Computed values

We ran r2SCAN on Cd3Hg2Zn3S8 in P3m1 and found that its mean atomic volume is 23.3 Å^3/atom.

When Hf4CN3 in Pmmm, #47 is calculated with HISS (remark: without LO-TO splitting), the highest optical phonon frequency at Γ is 642 cm^-1.

Measurements on InAgO2 (R-3m) find a volume of 14.63 Å³/atom (diffraction). When delafossite InAgO2 in R-3m, #166 is calculated with r2SCAN, the mean atomic volume is 14.8 Å^3/atom.

We ran PET-OMAD-S (machine-learned potential) on ScSi2 in Cmcm, #63 (remark: without LO-TO splitting) and found that its highest optical phonon frequency at Γ is 431 cm^-1.

When Pd2NiMg3 in P4/mmm, #123 is calculated with PBEsol, the DOS within ~0.4 eV of EF is 0.349 states/eV per atom and the highest zone-center phonon frequency of the computed cell is 321.8 cm^-1.

We ran PBEsol on Zn6S5Te in Cm (+2% uniaxial strain along [010], other dimensions held) and found that its theoretical smallest valence-to-conduction band gap at the same k-point is 0.864 eV.

When Co2Si in Fm-3m, #225 is calculated with PBEsol+DMFT, the largest local d moment surviving at long times in the paramagnet is 0.258 Bohr magnetons, the largest equal-time local magnetic moment of any d shell is 1.384 Bohr magnetons and the quasiparticle mass renormalization is 1.514.

When CdIn4Sb4Se in R3m is calculated with PBEsol (remark: without LO-TO splitting), the highest optical phonon frequency at Γ is 198 cm^-1.

We ran r2SCAN on Cu3RhAg in P2/m, #10 and found that its formation energy from the elements is 0.17 eV/atom.

We ran r2SCAN on MgAs2P2 in P21/c and found that its formation energy from the elements is -0.32 eV/atom.

In the lab, AgYBaTe3 (Cmcm) shows a volume of 31.42 Å³/atom (diffraction). When AgYBaTe3 in Cmcm, #63 is calculated with PET-OMAD-S (machine-learned potential), the mean atomic volume is 31.1 Å^3/atom.

When Sn2Se3 in R-3m, #166 is calculated with rVV10, the second-order elastic constant C33 is 46.57 GPa, the second-order elastic constant C44 is 3.07 GPa and the Poisson's ratio (Hill) is 0.398.

When Fe3ZnY2 in R-3m, #166 is calculated with PBEsol, the polycrystalline shear wave velocity is 2.443 km/s and the θD from elastic constants is 325.4 K.

We ran HSE06 on Ba2Er2O5 in C2/m (+2.25% biaxial strain in the (010) plane) and found that its theoretical energy gap is 4.68 eV.

In the lab, RuTe2 (Pa-3) at ambient pressure shows a volume of 21.75 Å³/atom (diffraction). We ran r2SCAN on pyrite-type RuTe2 (pressure: 2 GPa) and found that its mean atomic volume is 21.9 Å^3/atom.

When LiClF2 in P63/mmc, #194 is calculated with GAM, the mean atomic volume is 14.2 Å^3/atom.

We ran PBEsol on CdScLaZn in F-43m, #216 and found that its DOS within ~0.2 eV of EF is 1.292 states/eV per atom, its mean carrier speed at the Fermi energy is 2.419 10⁵ m/s, its G_VRH is 21.58 GPa, its Hill Young's modulus EH is 57.96 GPa, its second-order elastic constant C11 is 77.71 GPa and its second-order elastic constant C12 is 53.52 GPa.

We ran HSE06 on Mg2BaS3 in Immm, #71 and found that its theoretical energy gap is 2.94 eV.

When V2C in P-31m is calculated with PET-OMat-S (machine-learned potential), the G_VRH is 107.3 GPa, the Hill Young's modulus EH is 279.9 GPa, the second-order elastic constant C11 is 376.6 GPa, the second-order elastic constant C12 is 177.4 GPa, the second-order elastic constant C13 is 162.2 GPa and the second-order elastic constant C33 is 384.8 GPa.

We ran rVV10 on AgNCO in Cmcm, #63 (under biaxial strain of +0.8% in the (010) plane) (remark: without LO-TO splitting) and found that its highest optical phonon frequency at Γ is 2088 cm^-1.

We ran HSE06 on RbAg2AuS2 in C2/m (-0.8% biaxial strain in the (010) plane) and found that its theoretical energy gap is 2.54 eV.

In experiments on LuPO4 (I41/amd) at ambient pressure, the volume is 11.44 Å³/atom (298 K, diffraction). We ran optB88-vdW on zircon-type LuPO4 (pressure: 8 GPa) and found that its mean atomic volume is 11.1 Å^3/atom.

We ran HSEsol on Au2YGe2 in I4/mmm, #139 (pressure: 9 GPa) and found that its theoretical energy gap is 0.00 eV.

We ran r2SCAN+D3(BJ) on GeGaAsS in P3m1, #156 and found that its mean atomic volume is 23.0 Å^3/atom.